Computed values

α-PbO2-type GeO$_{2}$ by Slack's formula on r2SCAN's elastic constants → κ$_{L}$ (Slack, 300 K) 26.9 W m⁻¹ K⁻¹; vs lab value: GeO2 (P42/mnm): thermal conductivity 52.9 W/(m K) (film, 1100 nm, along c, 300 K, time-domain thermoreflectance)